Calculated properties

DFT (PBEsol) predicts that the sodium lithium barium nitride NaLiBa6N2 in No. 187 (+2% biaxial strain in the (0001) plane) has a cell parameter a of 8.422 Å, a c-axis lattice parameter of 6.833 Å, a mass density of 3.489 g/cm3, a mean NN distance of 3.013 Å, a shortest Na nearest-neighbour distance of 4.223 Å and a largest Na–ligand distance in the first coordination shell of 4.394 Å. MACE-MPA-0 (machine-learned potential) gives the sodium bismuth telluride NaBiTe2 in No. 123 a mean atomic volume of 32 Å^3/atom. MACE-MPA-0 (machine-learned potential) predicts that the zirconium tungsten oxide ZrWO5 in No. 107 (at 5 GPa) (remark: doubtful: it relaxed to a cell whose proportions differ from the given one's by over 8%) has a mean atomic volume of 19 Å^3/atom. In the lab, Se (P3121) shows a volume of 27.26 Å³/atom (diffraction). MACE-MPA-0 (machine-learned potential) gives gray selenium a mean atomic volume of 32 Å^3/atom. DFT (PBE) predicts that Sr2MgB2O6 in C2/m (-0.75% biaxial strain in the (010) plane) has an energy relative to the unstrained structure of 1.027 meV/atom and an average in-plane stress (tensile positive) of -1.552 GPa. r2SCAN meta-GGA gives the indium gallium oxide In3GaO6 in No. 146 (remark: doubtful: it includes the strain energy of another functional's geometry) a formation energy of -1.9 eV per atom. PBE+D3(BJ) predicts that W2Mo2S5Te3 in Cm (+0.75% biaxial strain in the (010) plane) has a mean atomic volume of 21 Å^3/atom. SevenNet-l3i5 (machine-learned potential) gives Zr3Al3C5 in P63/mmc (+3% uniaxial strain along [0001], other dimensions held) an energy relative to the unstrained structure of 10.13 meV/atom and a tension-positive uniaxial stress of 8.542 GPa.